Calculated properties

MS2 run on Lu2SSe2 in Immm, #71 (remark: doubtful: it includes the strain energy of another functional's geometry) finished: formation energy per atom = -1.9 eV/atom
PBEsol+DMFT run on NbZr3Si2C2 in P3m1, #156 finished: largest persistent d-electron local moment in the paramagnet = 0.134 Bohr magnetons, highest instantaneous on-site magnetic moment of the d electrons = 1.696 Bohr magnetons, QP mass enhancement = 1.034
vdW-DF-cx run on BAl3P3Sb in Amm2, #38 finished: directional harmonic mean hole mass ⟨1/mh*⟩⁻¹ = 0.295 mₑ
LDA (VWN) run on Ni2Ti in Cmcm, #63 finished: calculated bandgap energy = 0.0 eV
DFT (PBEsol) run on ZrPtPdIn in F-43m finished: cell volume per atom = 18 Å3/atom
DFT-LDA run on ordered ScClI1.5Br0.5 in P1, #1 finished: ΔE_mix vs. C2/m ScClI2 and C2/m ScClBr2 = 2.229 meV per atom
SG4 run on CuMo3 in Immm, #71, keeping the Mo3Ag lattice finished: calculated bandgap energy = 0.0 eV
PET-OMat-S (machine-learned potential) run on In2ZnBaGe in Imm2, #44 finished: bulk modulus B0 = 37 GPa
DSH run on KNaSeO4 in I-4, #82 finished: calculated minimum direct energy gap = 9.521 eV
SOGGA run on Zn2AuAgZr2 in P-6m2, #187, external pressure of 2.5 GPa finished: cell volume per atom = 17 Å3/atom
HSE06 hybrid DFT run on MgGeO3 in Cmcm, on the lattice of MgSiO3 finished: calculated minimum direct energy gap = 6.189 eV; vs experiment: unstrained MgGeO3 (Pbca): optical gap 5.68 eV (polycrystal, 295 K, diffuse reflectance)
HSE06+D3 run on GaCl2I in P-1, #2 finished: calculated minimum direct energy gap = 4.548 eV
DFT (PBEsol) run on TiSnO4 in I-4m2 finished: cell volume per atom = 13 Å3/atom
PET-OMAD-S (machine-learned potential) run on ordered NaIn0.5Ga0.5S2 in I-4, #82 finished: cell volume per atom = 24 Å3/atom
PET-OMAD-S (machine-learned potential) run on TiAl4 in I4/mmm finished: elastic modulus C44 = 34.22 GPa, Voigt-Reuss-Hill Poisson ratio ν_VRH = 0.304, vL (polycrystal) = 6.462 km s⁻¹, S-wave velocity of the polycrystalline material = 3.431 km s⁻¹, elastic Debye temperature θD = 452.5 K
PET-OMAD-S (machine-learned potential) run on CdZn2SSe2 in I-4m2 finished: lowest Γ-point phonon frequency excluding acoustic modes (imaginary reported as negative) = 48.48 cm-1